First-principles data

WO3 (space group P-421m)
functional: LDA
calculated E_gap: 1.16 eV
expt.: WO3 (P21/c): band gap = 2.7 eV (n-type)

TaVNi6 (space group No. 65)
functional: PBEsol+DMFT
calculated E_gap: 0.00 eV

C (space group Fd-3m)
functional: PBEsol
calculated E_gap: 4.04 eV
expt.: band gap = 5.5 eV (diamond, 300 K)

ScAlPAs (space group No. 160), (11-20) biaxial strain, ε = +1%
functional: HSE06
calculated E_gap: 1.46 eV

Al4CSO3 (space group No. 36)
functional: evGW0@r²SCAN
calculated E_gap: 6.06 eV

YSc2Rh3 (space group No. 123)
functional: PBEsol
calculated E_gap: 0.00 eV

WC-type NbN (space group P-6m2), at 2.5 GPa
functional: PBEsol+DMFT
calculated E_gap: 0.00 eV
expt.: NbN (δ, cubic, Fm-3m) at ambient pressure: band gap = 0 eV (a metal, no gap)

NaBeAs (space group P63/mmc), on the lattice of NaBeSb
functional: MS2
calculated E_gap: 1.70 eV

Ag2ZnSiS4 (space group No. 82)
functional: optB88-vdW
calculated E_gap: 1.51 eV
expt.: Ag2ZnSiS4 (Pc): optical gap = 3.28 eV (at an unstated temperature, by diffuse reflectance spectroscopy)

Si9C (space group No. 160)
functional: HSE06
calculated E_gap: 0.00 eV

CaHOF (space group No. 160), (0001) biaxial strain, ε = +0.8%
functional: HSE06
calculated E_gap: 6.61 eV

NaRb2TlCl6 (space group No. 148)
functional: LDA
calculated E_gap: 1.91 eV

SrTaO3 (space group No. 127)
functional: PBEsol
calculated E_gap: 0.00 eV

PdNiGe (space group No. 129), +1% strain applied along the [110] axis
functional: HSE06
calculated E_gap: 0.00 eV

MgHgTeSe (space group Cm)
functional: HSE06
calculated E_gap: 1.30 eV

Sc2InS (space group R-3m)
functional: r²SCAN+rVV10
calculated E_gap: 0.00 eV